Simulation summary

Q: What does GGA-PBEsol give for KCl ((001) in-plane biaxial strain of -1.2%)?
A: The volume is 30.1 Å^3/atom.
As measured, unstrained KCl (Fm-3m) has a volume of 30.94 Å³/atom (diffraction).

Task: estimate the r²SCAN result for Y3Sc4N7 in R-3m, no. 166 (R-3m chemical order, 29% hetero-pairs).
Answer: volume 12.8 Å^3/atom

Q: What does WC give for ordered GaP0.5As0.5 in Cm, no. 8 (ε_[100] = -1.5%, uniaxial)?
A: The volume is 21.6 Å^3/atom.

Task: estimate the GGA-PBE result for ordered Hf0.5Zr0.5O2 in Pmmn, no. 59 (ε_[100] = +1%, uniaxial).
Answer: volume 11.4 Å^3/atom

Q: What does MACE-MPA-0 (machine-learned potential) give for GeSi5C5Sn in P3m1, no. 156?
A: The volume is 12.7 Å^3/atom.

Task: estimate the PET-OMat-S (machine-learned potential) result for ordered AlP0.6Sb0.4 in R3m, no. 160.
Answer: volume 24.3 Å^3/atom

Task: estimate the r²SCAN result for cubic spinel Ge3N4 ((001) in-plane biaxial strain of +0.75%).
Answer: volume 10.0 Å^3/atom

Q: What does GGA-PBEsol give for SnSi2Ge3 in I-4m2, no. 119 ((001) in-plane biaxial strain of -1.5%)?
A: The volume is 23.0 Å^3/atom.

Q: What does PET-OMAD-S (machine-learned potential) give for ordered Zr0.5Ti0.5Si2 in F222, no. 22 ((001) in-plane biaxial strain of +1.6%)?
A: The volume is 15.5 Å^3/atom.

Q: What does PW91 give for Hf3Sn in Fm-3m?
A: The volume is 21.7 Å^3/atom.

Q: What does GGA-PBE give for MgCo7O8 in P3m1 (remark: not the ground state)?
A: The volume is 11.8 Å^3/atom.

Q: What does GGA-PBEsol give for In2S3 in Cc, no. 9?
A: The volume is 25.4 Å^3/atom.
When In2S3 (R-3c) is measured, the volume is 21.83 Å³/atom (diffraction).

Q: What does GGA-PBEsol give for WC-type HfS?
A: The volume is 16.6 Å^3/atom.

Q: What does LDA give for Sn3S4Se2 in P3m1?
A: The volume is 22.7 Å^3/atom.

Task: estimate the PET-OMat-S (machine-learned potential) result for CuBiTe2 in R3m, no. 160.
Answer: volume 33.4 Å^3/atom

Task: estimate the PBE+D3 result for stishovite (SiO2) in P42/mnm (at 6 GPa).
Answer: volume 7.8 Å^3/atom
In experiments on SiO2 (P42/mnm) at ambient pressure, the volume is 7.77 Å³/atom (diffraction).